At the DFT (PBEsol) level, monoclinic Li3Al2As2 [C2/m] shows a theoretical E_gap of 0.0 eV. At the DFT (PBEsol) level, trigonal K2NaCl3 [P-3m1] ((0001) biaxial strain, ε = -0.75%) shows an a-axis length of 4.218 Å, a lattice constant c of 10.59 Å, a density ρ of 2.111 g/cm^3, a ⟨d_NN⟩ of 2.976 Å, a minimum distance from K to its nearest neighbors of 3.079 Å and a longest K–X distance (X = first-shell neighbor) of 3.082 Å. At the DFT (LDA) level, hexagonal zirconium monophosphide [P63/mmc] shows a V/N of 18 Å3/atom. As measured, ZrP (Fm-3m) has a volume of 18.30 Å³/atom (diffraction). According to SevenNet-l3i5 (machine-learned potential), rhombohedral Sc2InAlO6 [R3] has a bulk modulus B of 172 GPa.